Calculated properties

DFT (PBEsol) gives Ni2 Ru1 Ti1 in P4/mmm, #123 a mean atomic volume of 12.1 Å³ per atom.

When TiF2 (Fm-3m) is measured, the volume is 11.42 Å³/atom (diffraction). r²SCAN+D3(BJ) predicts that TiF2 in R3m has a mean atomic volume of 11.4 Å³ per atom.

hybrid DFT (HSE06) predicts that PdInSn in P63mc has a calculated band-gap energy of 0.00 eV.

r²SCAN0 predicts that F3 Sn1 Tl1 in R3̄, #148 has a calculated direct band gap of 5.366 eV.

DFT (PBEsol) gives Sc3GaN4 in C2/m a calculated band-gap energy of 0.50 eV.

DFT (PBEsol) gives Mg4 O5 Zn1 in I4/mmm, #139 an E_f of -2.54 eV/atom.

DFT (r2SCAN) gives wurtzite-stannite MgCu₂SiS₄ (+0.5% (001) biaxial strain) a minimum optical phonon frequency ω_min at the Γ point (imaginary modes negative) of 61.46 1/cm, an average electronic part of the relative permittivity of 6.005 and a n_avg (long-wavelength limit, mean over directions) of 2.450.

r²SCAN+rVV10 gives boron monoselenide (BSe) in Fmm2, #42 a calculated direct band gap of 3.254 eV.

MACE-MPA-0 (machine-learned potential) gives N1 Ti1 V1 in P3m1, #156 a compression modulus of 176 GPa.

DFT (r2SCAN) predicts that RbK4AuP2 in R-3m has a minimum optical phonon frequency ω_min at the Γ point (imaginary modes negative) of 45.14 1/cm, an average electronic part of the relative permittivity of 5.357 and a n_avg (long-wavelength limit, mean over directions) of 2.314.

SCAN gives Be1 Se1 Te1 Zn1 in Pmm2, #25 (+3.6% [001] uniaxial strain, lateral dimensions fixed) an energy relative to the unstrained structure of 7.755 meV atom⁻¹ and a σ (uniaxial, tension positive) of 3.392 GPa.

hybrid DFT (HSE06) predicts that Br3 Cs4 I1 in Cmmm, #65 has an E_f of -1.91 eV/atom.

r²SCAN+D3(BJ) gives Sc₂CH₂ in P3̄m1, #164 (constrained to the Sc₂CF₂ lattice) a nearest-neighbor distance averaged over all atoms of 2.182 Å and a mean bond length between the H site and its 3 nearest neighbours of 2.156 Å.

MS-PBEl predicts that Ca1 Ge2 Pd1 Pt1 in I4̄m2, #119 (remark: doubtful: it includes the strain energy of another functional's geometry) has an E_f of -0.78 eV/atom.

DFT (r2SCAN) predicts that Ag1 Ba1 In1 Zn1 in R3m, #160 has a near-Fermi-level density of states (DOS, window half-width ≈ 0.2 eV) of 0.718 states/eV per atom and an average band velocity magnitude at E_F of 4.054 10⁵ m/s.

DFT (PBEsol) predicts that C4 Cr3 Mo2 Nb2 V1 in I4mm, #107 has a longitudinal wave speed c_L in a polycrystal of 8.009 km s⁻¹, a speed of sound (shear waves, polycrystal) of 4.584 km s⁻¹ and a Debye temperature from elastic constants of 678.9 K.

PET-MAD-S 1.6 (machine-learned potential) gives As1 B2 P1 in P4̄m2, #115 (at a pressure of 16 GPa) a directionally averaged lattice thermal conductivity κ_L at 300 K of 554.8 W/m-K, an in-plane (⊥ c) lattice thermal conductivity at 300 K of 600.8 W/m-K, a lattice thermal conductivity in the c direction at 300 K of 462.7 W/m-K and an isotopically pure lattice thermal conductivity κ_pure at 300 K, averaged over x, y and z of 605.1 W/m-K.

hybrid DFT (HSE06) gives B1 P2 Ti6 in P6̄2m, #189 a calculated band-gap energy of 0.00 eV.

RPA@r²SCAN predicts that C4 Mo2 Si1 Ti1 in P3m1, #156 has an E_f of 0.23 eV/atom.

DFT (PBEsol) gives Hg1 Mg3 Se1 Te3 in R3m, #160 (remark: doubtful) a static k value of 10.9.

WC gives antimony(III) oxide fluoride (SbOF) in P2₁, #4 a calculated band-gap energy of 2.75 eV.

PBEsol+SOC predicts that FeCu3 in P4/mmm has a near-Fermi-level density of states (DOS, window half-width ≈ 0.4 eV) of 1.037 states/eV per atom, a maximum site-projected spin moment of 2.676 μB and a maximum absolute m_orb over all atomic sites of 0.086 μB.

DFT (r2SCAN) predicts that Pt1 Rh1 Ti2 Zn2 in P6̄m2, #187 (remark: without LO-TO splitting) has a highest phonon wavenumber at q = 0 (without LO–TO splitting) of 286 1/cm.

Experiment gives WS2 (P63/mmc) a thermal conductivity of 1.7 W/(m K) (along c, 295 K). r²SCAN+D3(BJ) predicts that 3R-tungsten disulphide (remark: doubtful: two programs disagree under rev-vdW-DF2) has a lattice thermal conductivity in the c direction at 300 K of 3.762 W/m-K.

Measurements on unstrained BeO (P63mc) find a band gap of 10.5 eV. CAM-B3LYP predicts that BeO in P42/mnm (-2% biaxial strain in the (110) plane) has a calculated direct band gap of 12.89 eV.

DFT (r2SCAN) gives Ca2 La1 Rh1 Sr1 in P4/mmm, #123 an out-of-plane (c-axis) ρλ product of 22.96 10⁻¹⁶ Ω m².

MACE-MPA-0 (machine-learned potential) predicts that AgBi3Se6 in P-1 has an E_f of -0.23 eV/atom.

TM gives NaK2Br3 in I4/mmm an E_f of -1.85 eV/atom.

Experiment gives unstrained Sn (I41/amd) a thermal conductivity of 0.64 W/(cm K) (293 K) and a thermal conductivity of 74 W/(m K) (in the basal plane, 300 K). Experiment gives unstrained Sn (β (white tin), I41/amd) a thermal conductivity of 0.527 W/(cm K) (single crystal, along c, 273.2 K). DFT (r2SCAN) gives α-elemental tin in Fd3̄m, #227 (+1.5% (001) biaxial strain) a directionally averaged lattice thermal conductivity κ_L at 300 K of 21.93 W/m-K, an in-plane (⊥ c) lattice thermal conductivity at 300 K of 22.76 W/m-K, a lattice thermal conductivity in the c direction at 300 K of 20.27 W/m-K and an isotopically pure lattice thermal conductivity κ_pure at 300 K, averaged over x, y and z of 23.17 W/m-K.

OFR2 predicts that Mo1 W2 in Cmmm, #65 has a near-Fermi-level density of states (DOS, window half-width ≈ 0.2 eV) of 0.487 states/eV per atom.

DFT (r2SCAN) gives Ge1 Na2 Pb1 Se2 Te2 in Fmm2, #42 a hole effective mass m_h* harmonically averaged over directions of 0.458 m0, a max. Γ phonon freq. (computed cell) of 265.5 1/cm and an enthalpy of mixing ΔH_mix from the Cm end members Na₂PbGeSe₄ and Na₂PbGeTe₄ of -1.297 meV atom⁻¹.

r²SCAN+rVV10 predicts that Au1 Ti1 Zr2 in P4/mmm, #123 (constrained to the Zr₂TiCu lattice) has a near-Fermi-level density of states (DOS, window half-width ≈ 0.2 eV) of 0.794 states/eV per atom.